[DFT (r2SCAN)] Cs2PtH4 (P42/mnm): average Cs Bader charge = 0.81 e, average Pt Bader charge = -0.23 e, average H Bader charge = -0.35 e
[r2SCAN+U] BaNdCo₂O₅ (No. 123): V/N = 13.1 Å^3/atom; vs experiment: BaNdCo2O5 (Pmmm): volume 13.04 Å³/atom (diffraction)
[DFT (r2SCAN)] Ni12ZnIn3 (P4/mmm): 5p-projected electron count per In site in the occupied bands = 2.5, occupied In 5p band center relative to the Fermi level = -4.06 eV
[r2SCAN+U shifted to the HSE06 gap] SrMn(BO₃)₂ (No. 148): ordinary index no at 589 nm (E ⊥ c) = 2.16, refractive index along the c axis at 589 nm = 1.92
[r2SCAN+U] Pb2BiFeO6 (C2/m): electron effective mass m* along a direction tilted 8° from the reciprocal axis a* = 0.58 m0, electron effective mass me* at 8° from c = 0.70 m0, b-axis electron effective mass = 0.83 m0
[hybrid DFT (HSE06)] SrHBr₃ (No. 33): calculated E_gap = 5.58 eV
[DFT (r2SCAN)] Nb2C (Pnnm): mean Bader atomic volume of niobium = 15.2 Å3, mean Bader atomic volume of carbon = 11.6 Å3
[DFT (r2SCAN)] Na₄TaNb₃N₈ (No. 166): electron band mass = 0.74 m0